DFT results

| compound | symmetry | case | functional | result | lab value |
|---|---|---|---|---|---|
| AlCdLiTe₃ | Cm | - | HISS | calculated lowest direct bandgap 2.539 eV | - |
| Br₄Cl₂CsLiSn | C2 | under biaxial strain of -3% in the (001) plane | HSE06 | calculated lowest direct bandgap 3.486 eV; E(ε) − E(0) 4.921 meV per atom; average of the two in-plane principal stresses (tension taken as positive) -0.754 GPa | - |
| zinc-blende beryllium sulfide | - | under biaxial strain of -3% in the (001) plane | DD-r2SCANH | calculated lowest direct bandgap 7.345 eV | - |
| CGa₂S | I4̄2d | under biaxial strain of -1.2% in the (100) plane | r2SCAN | calculated lowest direct bandgap 1.951 eV | - |
| NaCl-type sodium bromide | - | +2% axial strain in the [110] direction | LDA+SOC | calculated lowest direct bandgap 3.603 eV | unstrained NaBr (Fm-3m): optical gap 6.7 eV (lowest absorption peak) |
| Mg₂Se₄TeZn₃ | Imm2 | at p = 2 GPa | TPSSh | calculated lowest direct bandgap 2.278 eV | - |
| GeMg₂Te₄ | I4̄2m | - | HSE06 | calculated lowest direct bandgap 2.191 eV | - |
| Br₂GeI | C2/m | at p = 8 GPa | r2SCAN+rVV10 | calculated lowest direct bandgap 2.067 eV | - |
| AuSTeY | R3̄m | - | BEEF-vdW | calculated lowest direct bandgap 1.284 eV | - |
| C5Si3 | Pm | - | PBEsol | calculated lowest direct bandgap 1.836 eV | - |
| Cl₆InLi₂Na | R3 | under biaxial strain of -0.8% in the (101̄0) plane | HSE06 | calculated lowest direct bandgap 5.176 eV; E(ε) − E(0) 0.402 meV per atom; average of the two in-plane principal stresses (tension taken as positive) -0.366 GPa | - |
| Al₃AsP₂ | P6₃mc | lattice parameters set to Ga₃P₂As values | HSE06 | calculated lowest direct bandgap 2.896 eV | - |